Computed values

Ca$_{2}$ZnSbAs in No. 11
functional: r²SCAN+rVV10
G: 16.3 GPa
Young's modulus: 42.7 GPa
Poisson's ratio (μ): 0.31
density ρ: 4.17 g/cm3
bulk modulus: 33.9 GPa
elastic anisotropy (universal index): 6.5

MnPd3Au2 in Cmmm
functional: DFT (r2SCAN)
G: 46.5 GPa
Young's modulus: 127 GPa
Poisson's ratio (μ): 0.37
density ρ: 13.5 g/cm3
bulk modulus: 157 GPa
elastic anisotropy (universal index): 1.7

Y$_{2}$Fe$_{7}$ in No. 166
functional: DFT (r2SCAN)
G: 54.1 GPa
Young's modulus: 139 GPa
Poisson's ratio (μ): 0.29
density ρ: 6.77 g/cm3
bulk modulus: 108 GPa
elastic anisotropy (universal index): 0.09

Sr$_{2}$Ir$_{3}$PtGe$_{4}$ in No. 115
functional: DFT (r2SCAN)
G: 35.2 GPa
Young's modulus: 96.9 GPa
Poisson's ratio (μ): 0.38
density ρ: 10.9 g/cm3
bulk modulus: 132 GPa
elastic anisotropy (universal index): 0.94

La$_{3}$BiO$_{3}$ in No. 12
functional: DFT (r2SCAN)
G: 34.6 GPa
Young's modulus: 91.2 GPa
Poisson's ratio (μ): 0.32
density ρ: 7.09 g/cm3
bulk modulus: 81.4 GPa
elastic anisotropy (universal index): 0.24

Sr2ScPd3Sb4 in P-4m2
functional: DFT (r2SCAN)
G: 21.9 GPa
Young's modulus: 59.8 GPa
Poisson's ratio (μ): 0.37
density ρ: 6.95 g/cm3
bulk modulus: 74.3 GPa
elastic anisotropy (universal index): 0.15

Ta$_{5}$CrFe$_{4}$ in No. 123
functional: DFT (r2SCAN)
G: 88.8 GPa
Young's modulus: 234 GPa
Poisson's ratio (μ): 0.32
density ρ: 13.6 g/cm3
bulk modulus: 214 GPa
elastic anisotropy (universal index): 0.11

K2NiF4-type Cs2CdCl4 in I4/mmm
functional: r²SCAN+rVV10
G: 7.8 GPa
Young's modulus: 21.1 GPa
Poisson's ratio (μ): 0.35
density ρ: 3.74 g/cm3
bulk modulus: 23.6 GPa
elastic anisotropy (universal index): 3.4

Ni$_{2}$PdPt$_{2}$ in No. 12
functional: DFT (r2SCAN)
G: 75.0 GPa
Young's modulus: 201 GPa
Poisson's ratio (μ): 0.34
density ρ: 15 g/cm3
bulk modulus: 212 GPa
elastic anisotropy (universal index): 0.75

Hf$_{2}$CoNiIr$_{2}$Al$_{2}$ in No. 115
functional: DFT (r2SCAN)
G: 73.3 GPa
Young's modulus: 196 GPa
Poisson's ratio (μ): 0.34
density ρ: 12.8 g/cm3
bulk modulus: 199 GPa
elastic anisotropy (universal index): 0.79

BaCoP in No. 129
functional: r²SCAN+rVV10
G: 18.2 GPa
Young's modulus: 46.5 GPa
Poisson's ratio (μ): 0.28
density ρ: 5.15 g/cm3
bulk modulus: 32.2 GPa
elastic anisotropy (universal index): 9.5

Ba2MnS3 in Pnma
functional: r²SCAN+rVV10
G: 27.6 GPa
Young's modulus: 69.6 GPa
Poisson's ratio (μ): 0.26
density ρ: 4.39 g/cm3
bulk modulus: 48.1 GPa
elastic anisotropy (universal index): 0.16

RbGdO2 in R-3m
functional: DFT (r2SCAN)
G: 47.8 GPa
Young's modulus: 120 GPa
Poisson's ratio (μ): 0.26
density ρ: 6.44 g/cm3
bulk modulus: 82.3 GPa
elastic anisotropy (universal index): 0.74

Sr$_{3}$LaPt$_{8}$ in No. 160
functional: DFT (r2SCAN)
G: 54.1 GPa
Young's modulus: 143 GPa
Poisson's ratio (μ): 0.32
density ρ: 13.6 g/cm3
bulk modulus: 136 GPa
elastic anisotropy (universal index): 0.20

Y$_{2}$AgGa$_{8}$ in No. 123
functional: DFT (r2SCAN)
G: 33.4 GPa
Young's modulus: 86.9 GPa
Poisson's ratio (μ): 0.30
density ρ: 6.62 g/cm3
bulk modulus: 72.8 GPa
elastic anisotropy (universal index): 0.20

SrLa$_{2}$WO$_{7}$ in No. 14
functional: DFT (r2SCAN)
G: 53.2 GPa
Young's modulus: 137 GPa
Poisson's ratio (μ): 0.28
density ρ: 7.01 g/cm3
bulk modulus: 105 GPa
elastic anisotropy (universal index): 0.33

Ti$_{5}$Te$_{8}$ in No. 12
functional: r²SCAN+rVV10
G: 35.2 GPa
Young's modulus: 85.8 GPa
Poisson's ratio (μ): 0.22
density ρ: 6.26 g/cm3
bulk modulus: 51.0 GPa
elastic anisotropy (universal index): 0.30

titanite-type CaAlTaO$_{5}$
functional: DFT (r2SCAN)
G: 47.4 GPa
Young's modulus: 126 GPa
Poisson's ratio (μ): 0.33
density ρ: 5.41 g/cm3
bulk modulus: 112 GPa
elastic anisotropy (universal index): 5.6

Mg9In4 in I4/m
functional: DFT (r2SCAN)
G: 20.5 GPa
Young's modulus: 53.3 GPa
Poisson's ratio (μ): 0.30
density ρ: 3.86 g/cm3
bulk modulus: 44.8 GPa
elastic anisotropy (universal index): 0.09

Zr$_{2}$CBi$_{2}$ in No. 166
functional: r²SCAN+rVV10
G: 23.8 GPa
Young's modulus: 62.9 GPa
Poisson's ratio (μ): 0.32
density ρ: 8.98 g/cm3
bulk modulus: 48.0 GPa
elastic anisotropy (universal index): 12

corundum-type Co$_{4}$Nb$_{2}$O$_{9}$
functional: r²SCAN+U
G: 54.5 GPa
Young's modulus: 148 GPa
Poisson's ratio (μ): 0.36
density ρ: 5.73 g/cm3
bulk modulus: 174 GPa
elastic anisotropy (universal index): 0.64
experiment: bulk modulus = 158.2 GPa (equation-of-state fit to high-pressure cell volumes)

MgIn$_{4}$ in No. 87
functional: DFT (r2SCAN)
G: 5.6 GPa
Young's modulus: 16.1 GPa
Poisson's ratio (μ): 0.44
density ρ: 6.48 g/cm3
bulk modulus: 44.0 GPa
elastic anisotropy (universal index): 1.3

Mn$_{3}$FeS$_{6}$ in No. 148
functional: DFT (r2SCAN)
G: 36.7 GPa
Young's modulus: 90.1 GPa
Poisson's ratio (μ): 0.23
density ρ: 3.88 g/cm3
bulk modulus: 55.0 GPa
elastic anisotropy (universal index): 0.15

chalcopyrite silver aluminum ditelluride
functional: r²SCAN+rVV10
G: 17.0 GPa
Young's modulus: 45.8 GPa
Poisson's ratio (μ): 0.35
density ρ: 5.35 g/cm3
bulk modulus: 49.9 GPa
elastic anisotropy (universal index): 0.81

Ti$_{5}$CN$_{4}$ in No. 166
functional: DFT (r2SCAN)
G: 205 GPa
Young's modulus: 498 GPa
Poisson's ratio (μ): 0.21
density ρ: 5.31 g/cm3
bulk modulus: 290 GPa
elastic anisotropy (universal index): 0.05
experiment: Ti5CN4 (alloy, Fm-3m): Young's modulus = 451 GPa (298 K, sound velocity), Poisson's ratio = 0.212 (298 K, sound velocity)

ZnV$_{2}$O$_{4}$ in No. 1
functional: r²SCAN+U
G: 68.7 GPa
Young's modulus: 184 GPa
Poisson's ratio (μ): 0.34
density ρ: 5.15 g/cm3
bulk modulus: 188 GPa
elastic anisotropy (universal index): 0.27
experiment: ZnV2O4 (spinel, Fd-3m): density = 5.16 g/cm³ (X-ray density)

Pd$_{5}$GaAs in No. 123
functional: DFT (r2SCAN)
G: 65.3 GPa
Young's modulus: 174 GPa
Poisson's ratio (μ): 0.33
density ρ: 10.4 g/cm3
bulk modulus: 169 GPa
elastic anisotropy (universal index): 0.29

BiPt2O4 in I41/a
functional: DFT (r2SCAN)
G: 49.4 GPa
Young's modulus: 135 GPa
Poisson's ratio (μ): 0.36
density ρ: 12.3 g/cm3
bulk modulus: 165 GPa
elastic anisotropy (universal index): 3.5

MnNbO$_{3}$ in No. 2
functional: r²SCAN+U
G: 59.0 GPa
Young's modulus: 158 GPa
Poisson's ratio (μ): 0.34
density ρ: 5.53 g/cm3
bulk modulus: 159 GPa
elastic anisotropy (universal index): 0.71

CrSbTe$_{4}$ in No. 12
functional: r²SCAN+rVV10
G: 12.3 GPa
Young's modulus: 33.3 GPa
Poisson's ratio (μ): 0.36
density ρ: 6.56 g/cm3
bulk modulus: 36.0 GPa
elastic anisotropy (universal index): 6.2

ZrMn2P2 in I4/mmm
functional: DFT (r2SCAN)
G: 81.2 GPa
Young's modulus: 203 GPa
Poisson's ratio (μ): 0.25
density ρ: 6.41 g/cm3
bulk modulus: 131 GPa
elastic anisotropy (universal index): 0.49

BaRhIrP$_{2}$ in No. 119
functional: DFT (r2SCAN)
G: 55.9 GPa
Young's modulus: 142 GPa
Poisson's ratio (μ): 0.27
density ρ: 8.25 g/cm3
bulk modulus: 98.5 GPa
elastic anisotropy (universal index): 1.2